DFT results

Fe12PtPd3 [Im-3m, No. 229], neutral Pt antisite on the Pd site (Pt_Pd), 32-atom cell, from the pure elements
functional: optB86b-vdW
remark: doubtful: it includes the strain energy of another functional's geometry
formation energy: -0.56 eV

Ta3Nb2V2N7 [P3m1]
functional: PET-OMat-S (machine-learned potential)
elastic stiffness constant C44: 178.4 GPa
Poisson's ratio from the Hill-averaged bulk and shear moduli: 0.231

ScGa2AlO6 [C2/c, No. 15]
functional: HSE
heat of formation: -2.68 eV/atom

MnFe3Ni2(1 1 0) [P4mm, No. 99], 6.0 Å film
functional: HSE12s
average DOS within approximately ±0.2 eV of the Fermi level: 0.302 states/eV per atom
spin polarization P close to the Fermi level: 22.75 %
highest spin moment of any atom: 4.237 μ_B

Y2CoNiB2N2 [P-4m2, No. 115], neutral Co self-interstitial (Co_i), 32-atom cell
functional: GGA-PBEsol
average DOS within approximately ±0.4 eV of the Fermi level: 0.364 states/eV per atom
spin polarization P close to the Fermi level: -5.35 %
total spin magnetic moment of the cell: 1.079 μ_B
highest spin moment of any atom: 0.598 μ_B

Sr2Au4AgGa3 [C222], Sn substituting for Ga (4-fold site), 1 in 9
functional: r²SCAN
average DOS within approximately ±0.4 eV of the Fermi level: 0.399 states/eV per atom

TiSn2S2Se4 [P-3m1, No. 164], substitutional Cl impurity at the Se site (Cl_Se) (next to 3 Ti), 1 in 16
functional: rVV10
remark: doubtful: the moment doesn't fit the electron count, so bands are partly filled on this k-mesh
total spin magnetic moment of the cell: 0.777 μ_B
highest spin moment of any atom: 0.223 μ_B

NbBC [P-6m2, No. 187]
functional: HISS
remark: doubtful: the cell and its end members may not have kept one structure
alloy formation enthalpy from the P63/mmc parent compounds NbB2 and NbC2: -283.6 meV atom⁻¹

SnGe7SeTe7 [P1], neutral Se-on-Ge antisite (site 7 of 7), 32-atom cell, from the pure elements
functional: r²SCAN
remark: doubtful: it includes the strain energy of another functional's geometry
formation energy: 1.01 eV

HfPtAl(10-10) [P-62m, No. 189], 12.3 Å film
functional: LDA
average DOS within approximately ±0.2 eV of the Fermi level: 0.544 states/eV per atom

La4In3 [R-3, No. 148]
functional: GGA-PBEsol
elastic stiffness constant C33: 95.64 GPa
elastic stiffness constant C44: 12.93 GPa
Poisson's ratio from the Hill-averaged bulk and shear moduli: 0.338
longitudinal sound speed in the polycrystalline material: 3.194 km/s
transverse wave speed cT in a polycrystalline solid: 1.580 km/s
θD from elastic constants: 170.6 K

CdHgZn6Se8 [P-42m]
functional: r²SCAN+D3(BJ)
heat of formation: -0.73 eV/atom

LaScZn4 [F-43m], neutral Zn-on-Sc antisite, 24-atom cell, from the pure elements
functional: HSE
remark: doubtful: it includes the strain energy of another functional's geometry
formation energy: 0.77 eV

ZrTiO4 [Cm]
functional: rigid-ion Morse (force field)
alloy formation enthalpy from the C2/m parent compounds TiO2 and ZrO2: 36.16 meV atom⁻¹

MnAl5 [P2_1/m, No. 11], substitutional Sn impurity at the Al site (Sn_Al) (site 4 of 4), 1 in 30
functional: HSE
ΔE_sub: 0.43 eV

Sr2Pd4Zn3Al [P-4m2, No. 115], substitutional In impurity at the Al site (In_Al), 1 in 4
functional: r²SCAN
ΔE_sub: 0.22 eV

ordered Cd0.6Zn0.4Se0.2S0.8 [Cm, No. 8]
functional: GGA-PBEsol
directionally averaged hole effective mass (harmonic mean): 0.326 m0

LaMn12 [I4/mmm], neutral Mn vacancy (12-fold site), 26-atom cell
functional: BEEF-vdW
remark: doubtful
average DOS within approximately ±0.4 eV of the Fermi level: 1.330 states/eV per atom
spin polarization P close to the Fermi level: -3.15 %
total spin magnetic moment of the cell: 5.527 μ_B
highest spin moment of any atom: 1.805 μ_B

ordered LaPt2Sn0.5Si1.5 [P-4m2, No. 115], neutral La antisite on the Pt site (La_Pt) (site 1 of 3), 30-atom cell, from the pure elements
functional: GGA-PBEsol
formation energy: 2.40 eV

RbAuCdS2 [Pcca]
functional: GGA-PBEsol
cell volume per atom: 26.7 Å3/atom
expt.: volume 27.03 Å³/atom (diffraction)

δ-Al3Ni2, substitutional Sb impurity at the Al site (Sb_Al) (6-fold site), 1 in 18
functional: r²SCAN
average DOS within approximately ±0.4 eV of the Fermi level: 0.246 states/eV per atom

Ge2Si [P-3m1], (10-10) surface, 13.7 Å film, hydrogen-capped
functional: LDA
calculated minimum vertical band gap: 0.814 eV

SrCa4MgO6 [C2/m, No. 12]
functional: HSE
alloy formation enthalpy from the C2/m parent compounds SrCa5O6 and SrMg5O6: 39.07 meV atom⁻¹

Fr2WBr6 [Fm-3m]
functional: r²SCAN+rVV10
cell volume per atom: 34.0 Å3/atom